First-principles data

monoclinic Ta₅NbC₆ [#12], ε_[100] = +1.6%, uniaxial by DFT (r2SCAN) -> unit-cell edge length a 10.65 angstrom, unit-cell parameter b 3.150 angstrom, lattice parameter c 8.929 angstrom, theoretical density 13.15 g/cm3, average nearest-neighbor distance ⟨d_NN⟩ 2.226 angstrom, shortest bond length from C to its first coordination sphere 2.218 angstrom
tetragonal HfSiS [#129], +2% biaxial strain in (001), no Poisson relaxation by MACE-MPA-0 (machine-learned potential) -> lowest zone-centre optic mode frequency (negative when imaginary) 88.03 cm-1
orthorhombic MnCoNi₂ [#47], -1.6% isotropic strain within the (001) plane by DFT (r2SCAN) (remark: not the ground state) -> magnetic moment 1.68 Bohr magnetons per atom
MnSnTa2O8 [C2/m], spins ferromagnetic by LDA+U -> magnetic moment 0.42 Bohr magnetons per atom
orthorhombic MnVO₄ [#31], strained +2.25% in shear between [100] and [001] by DFT-PBE -> magnetic moment 0.67 Bohr magnetons per atom
double perovskite ScBa₂TaO₆, 100% unlike-species pairs, P4/mmm ordering by DFT-PBEsol -> theoretical density 7.189 g/cm3, average nearest-neighbor distance ⟨d_NN⟩ 2.187 angstrom, unit-cell edge length a 8.199 angstrom [experiment: ScBa2TaO6 (Fm-3m): a = 8.226 Å (powder, synchrotron X-ray diffraction)]
monoclinic Ga₇AlP₃As₅ [#8], +0.8% isotropic strain within the (001) plane by PBE0@PBE -> calculated direct band gap 2.335 eV
ZrSi3O8 [Cm] by DFT-PBE -> volume 10.7 Å³ per atom
rhombohedral Ga₃NO₃ [#166], ε_[112̄0] = +1%, uniaxial by DFT-PBE -> elastic strain energy 0.776 meV atom⁻¹, uniaxial stress (+ tensile, − compressive) 2.451 GPa
VTa2C3 [P-3m1], on the lattice of HfTa2C3 by DFT-PBEsol -> density of states N(E) averaged over approximately E_F ± 0.4 eV 0.453 states/eV per atom
Pb3HfNb2O9 [Cmmm], +2% biaxial strain in the (100) plane by WC -> density of states N(E) averaged over approximately E_F ± 0.4 eV 0.313 states/eV per atom, elastic strain energy 7.434 meV atom⁻¹, half-trace of the in-plane stress tensor (compression negative) 4.402 GPa
Si2CGe [P3m1], +0.8% uniaxial strain along [11-20] by DFT-PBEsol -> unit-cell edge length a 3.428 angstrom, lattice parameter c 11.76 angstrom, theoretical density 3.880 g/cm3, average nearest-neighbor distance ⟨d_NN⟩ 2.054 angstrom, shortest bond length from Si to its first coordination sphere 1.895 angstrom, longest Si–X distance (X = first-shell neighbor) 2.341 angstrom
rhombohedral sodium metathioborate (NaBS₂) [#160] by PET-OMAD-S (machine-learned potential) -> volume 17.5 Å³ per atom [experiment: NaBS2 (R-3c): volume 20.65 Å³/atom (diffraction)]
zircon-type thorium orthogermanate, ε_[100] = -2%, uniaxial by DFT-PBEsol -> lowest zone-centre optic mode frequency (negative when imaginary) 85.69 cm-1, mean clamped-ion dielectric constant 4.050, static refractive index n(0) averaged over directions 2.013 [experiment: unstrained ThGeO4 (I41/amd): refractive index 1.954 (at 589 nm, along c, polarizing microscope)]
orthorhombic SnWO₅ [#31] by PET-OMat-S (machine-learned potential) (remark: doubtful) -> volume 14.6 Å³ per atom
monoclinic Hf₂ZrGeO₈ [#3], with the lattice vectors of Hf₂TiGeO₈ by DFT (r2SCAN) -> average nearest-neighbor distance ⟨d_NN⟩ 1.934 angstrom, mean bond length between the Zr site and its 6 nearest neighbours 2.059 angstrom
PtSSe, two-dimensional crystal by SevenNet-0 (machine-learned potential) (remark: without LO-TO splitting) -> maximum zone-center phonon frequency (no LO-TO splitting) 267 cm-1
cubic iron diindium tetrasulfide (FeIn₂S₄) [#227], spin-unpolarized by DFT (r2SCAN) -> density of states N(E) averaged over approximately E_F ± 0.4 eV 0.793 states/eV per atom
tetragonal NiAl₂ [#139] by DFT-PBEsol -> density of states N(E) averaged over approximately E_F ± 0.2 eV 0.269 states/eV per atom, mean Fermi velocity ⟨v_F⟩ 7.697 10⁵ m/s
h-BN [P63/mmc], +3.38% shear strain between [1-100] and [11-20] by GW (G0W0@PBE) -> calculated direct band gap 5.094 eV [experiment: BN (hexagonal (layered), P63/mmc): smallest direct gap 6.42 eV (film, 300 K, photocurrent excitation spectroscopy)]
spinel cobalt(II,III) sulfide, +1.5% biaxial strain in (110), no Poisson relaxation by DFT-PBE -> density of states N(E) averaged over approximately E_F ± 0.4 eV 0.704 states/eV per atom, half-trace of the in-plane stress tensor (compression negative) 4.223 GPa
orthorhombic ordered Zr₀.₅Ti₀.₅Si [#47], at a pressure of 12 GPa by PW91+SOC -> density of states N(E) averaged over approximately E_F ± 0.2 eV 0.481 states/eV per atom, mean Fermi velocity ⟨v_F⟩ 5.200 10⁵ m/s
rock-salt GaN [Fm-3m], -4.5% biaxial strain in the (001) plane by PBE+D2 -> lowest zone-centre optic mode frequency (negative when imaginary) -247.7 cm-1
rhombohedral dialuminum tritelluride (Al₂Te₃) [#146] by DFT-PBEsol (remark: doubtful) -> electron effective mass m* 0.29 mₑ
orthorhombic ordered Sn₀.₂₅Si₀.₇₅O₂ [#65] by DFT-PBE -> electron effective mass m* 0.34 mₑ
monoclinic Pt₃CoSi₄ [#11], +1% isotropic strain within the (010) plane by DFT-PBEsol -> density of states N(E) averaged over approximately E_F ± 0.4 eV 0.259 states/eV per atom, elastic strain energy 2.300 meV atom⁻¹, half-trace of the in-plane stress tensor (compression negative) 2.586 GPa
rhombohedral HfTaC₂ [#166] by optB88-vdW -> density of states N(E) averaged over approximately E_F ± 0.2 eV 0.278 states/eV per atom, mean Fermi velocity ⟨v_F⟩ 7.498 10⁵ m/s
monoclinic InGaAl₂O₆ [#8], +3% isotropic strain within the (010) plane by DFT-PBEsol -> unit-cell edge length a 12.69 angstrom, unit-cell parameter b 3.021 angstrom, lattice parameter c 6.068 angstrom, theoretical density 4.909 g/cm3, average nearest-neighbor distance ⟨d_NN⟩ 1.873 angstrom, shortest bond length from O to its first coordination sphere 1.787 angstrom
rhombohedral zinc tin trioxide (ZnSnO₃) [#155], at a pressure of 5 GPa by DFT-PBE -> reciprocal of the direction-averaged inverse hole effective mass 1.666 mₑ
triclinic Cs₄H₄Se₃SO₁₆ [#1], strained +4.5% in shear between [100] and [010] by MACE-MPA-0 (machine-learned potential) -> elastic strain energy 0.544 meV atom⁻¹, τ 0.210 GPa
trigonal Al₂NP [#156] by DFT (LDA) -> bulk modulus B 120 GPa
trigonal Hg₆SSe₃Te₂ [#156] by Stillinger-Weber (force field) -> lowest zone-centre optic mode frequency (negative when imaginary) 20.61 cm-1